DFT results

crystal & symmetry & case & method & remark & result & measured \\
\hline
Ga3Ni2Co & P4/mmm, #123 & at a pressure of 8 GPa & OFR2 & - & computed band-gap energy 0.00 eV & - \\
alpha-Ti & - & under uniaxial strain of -1.6% in the [1-100] direction & HSE06 & - & computed band-gap energy 0.00 eV & unstrained Ti (P63/mmc): band gap 0 eV (a metal, no gap) \\
Al4Ti2Lu & I4/mmm, #139 & - & OFR2 & - & atomic volume 17.6 Å3/atom & - \\
ScYRb2Se2S2 & P2/m, #10 & - & LDA & - & atomic volume 25.7 Å3/atom & - \\
r-BN & R3m, #160 & - & r2SCAN+rVV10 & - & computed band-gap energy 4.61 eV & optical gap 5.95 eV (3-layer polytype, 8 K, micro-photoluminescence) \\
Hf3NbC4 & Cmmm & - & HSE06 & - & lowest zone-center optical phonon frequency (negative if imaginary) 134.7 cm-1 & - \\
KBr & P42/mnm & - & LDA & - & computed band-gap energy 3.84 eV & KBr (Fm-3m): band gap 7.6 eV \\
Cd2SrN2 & P-3m1, #164 & - & PBEsol & - & C44 61.05 GPa; Poisson's ratio (Voigt–Reuss–Hill average) 0.268; vL (polycrystal) 4.959 km s⁻¹; speed of sound (shear waves, polycrystal) 2.794 km s⁻¹; θD from the mean sound velocity 365.1 K & - \\
BaSi2 & P6/mmm, #191 & under uniaxial strain of -1% in the [11-20] direction & MACE-MPA-0 (machine-learned potential) & - & atomic volume 25.6 Å3/atom & unstrained BaSi2 (P6/mmm): volume 26.87 Å³/atom (diffraction) \\
In2AuNb & P4/mmm, #123 & - & PBEsol & - & K0 133 GPa & - \\
Ti2NSb & R3m & - & PBEsol & - & K0 158 GPa & - \\
NiFeHfSi2 & I-4m2, #119 & - & MACE-MPA-0 (machine-learned potential) & without LO-TO splitting & highest-frequency Γ mode without LO–TO splitting 463 cm-1 & - \\
Zn8Mg & I4/mmm, #139 & - & r²SCAN & - & lowest zone-center optical phonon frequency (negative if imaginary) 67.63 cm-1 & - \\
Cd4SnSe5 & I-4, #82 & (001)-plane biaxial strain: +3%, cell clamped out of plane & r2SCAN+rVV10+SOC & - & energy difference ΔE with respect to the unstrained lattice 15.95 meV atom⁻¹; average in-plane stress (tensile positive) 2.673 GPa & - \\
Al2SrO4 & Pnma, #62 & at a pressure of 2.5 GPa & PBEsol & - & ε(0) 12.1 & - \\
HgZn3S4 & Cm & at 2 GPa & MACE-MPA-0 (machine-learned potential) & - & atomic volume 21.2 Å3/atom & - \\